Calculated properties

## Pb3Ge3WO12 (space group R3)
HSE06@PBE results
calculated lowest direct band-gap energy E_dir: 5.062 eV

## HfTiO4 (space group P21/m, monoclinic), lattice fixed to that of HfZrO4
DFT (PBE) results
calculated lowest direct band-gap energy E_dir: 2.611 eV

## NaNO2 (space group Imm2, orthorhombic), ε_[010] = -1%, uniaxial
PBEsol+D3 results
calculated lowest direct band-gap energy E_dir: 2.505 eV
observed: unstrained NaNO2 (Imm2): optical gap = 3.14 eV (single crystal, 298 K, approximate, optical absorption edge)

## PbSi5C6 (space group P3m1, trigonal)
PBE0@PBE results
calculated lowest direct band-gap energy E_dir: 2.458 eV

## ScHO2 (space group Cmc21, orthorhombic), external pressure of 6 GPa
GW (G₀W₀@PBE) results
calculated lowest direct band-gap energy E_dir: 6.823 eV

## Ge8S3Se2Te3 (space group C2/m, monoclinic)
PBE0 results
calculated lowest direct band-gap energy E_dir: 0.934 eV

## Al2TeS (space group Fmmm, orthorhombic), lattice fixed to that of In2TeS
DFT (r2SCAN) results
remark: doubtful: the gap is so narrow that the bands may be crossed or inverted
calculated lowest direct band-gap energy E_dir: 0.026 eV

## M'-type YTaO4, +6.75% shear deformation between [010] and [100]
HSE06@PBE results
calculated lowest direct band-gap energy E_dir: 6.224 eV
observed: unstrained YTaO4 (C2/c): optical gap = 5.0 eV (single crystal, absorption edge from Tauc plots of polarized transmittance)

## 8H-SiC, biaxially strained by +0.8% in the (0001) plane
HSE06@PBE results
calculated lowest direct band-gap energy E_dir: 3.885 eV
observed: unstrained SiC (3C, F-43m): smallest direct gap = 6.0 eV (298 K)

## NaLiNb2O6 (space group R3, rhombohedral), biaxially strained by +2% in the (11-20) plane
vdW-DF-C09 results
calculated lowest direct band-gap energy E_dir: 2.938 eV

## ScAlN2 (space group P3m1)
DFT (PBE) results
calculated lowest direct band-gap energy E_dir: 3.124 eV

## Sc2InBN4 (space group Cmmm, orthorhombic)
r2SCAN0 results
remark: doubtful: the step to a band edge, which was taken from another method's bands, may not hold here
calculated lowest direct band-gap energy E_dir: 2.478 eV

## LiBiBr4, isolated sheet, both in-plane lattice constants changed by +0.5%
hybrid DFT (HSE06) results
calculated lowest direct band-gap energy E_dir: 3.544 eV

## C2Si3O10 (space group C2)
DFT (PBE) results
calculated lowest direct band-gap energy E_dir: 5.975 eV

## Cu2InGaO4 (space group P-3m1, trigonal), biaxially strained by +1.6% in the (10-10) plane
DFT (PBE) results
calculated lowest direct band-gap energy E_dir: 0.728 eV

## BN, isolated sheet, uniaxial strain of -2.4% parallel to the shortest primitive vector
non-SCC DFTB+LJ (tight binding) results
calculated lowest direct band-gap energy E_dir: 3.951 eV

## In2AlB3N6 (space group P-6, hexagonal)
hybrid DFT (HSE06) results
calculated lowest direct band-gap energy E_dir: 3.182 eV

## Pb2SnO4 (space group P42/mbc, tetragonal), biaxially strained by -1.2% in the (100) plane
PBEsol0 results
calculated lowest direct band-gap energy E_dir: 3.903 eV

## Al2PAs (space group P3m1, trigonal), +1.2% shear deformation between [0001] and [1-100]
hybrid DFT (HSE06) results
calculated lowest direct band-gap energy E_dir: 2.684 eV

## Cd2Al3GaS8 (space group C2, monoclinic)
DFT (PBEsol) results
calculated lowest direct band-gap energy E_dir: 2.593 eV

## rutile HfO2
hybrid DFT (HSE06) results
calculated lowest direct band-gap energy E_dir: 5.709 eV
observed: HfO2 (monoclinic, P21/c): smallest direct gap = 5.61 eV (powder, 300 K, diffuse reflectance)

## cubic LaAlO3 (space group Pm-3m, cubic), ε_[001] = +2%, uniaxial
DFT (PBE) results
calculated lowest direct band-gap energy E_dir: 3.423 eV
observed: unstrained LaAlO3 (R-3c): band gap = 5.6 eV (single crystal, optical measurement)

## ScGaN2 (space group P3m1, trigonal), biaxially strained by +4.5% in the (11-20) plane
WC results
calculated lowest direct band-gap energy E_dir: 1.802 eV

## GeSiO4 (space group Cmmm, orthorhombic), ε_[100] = +1.6%, uniaxial
GW (G₀W₀@PBE) results
calculated lowest direct band-gap energy E_dir: 5.432 eV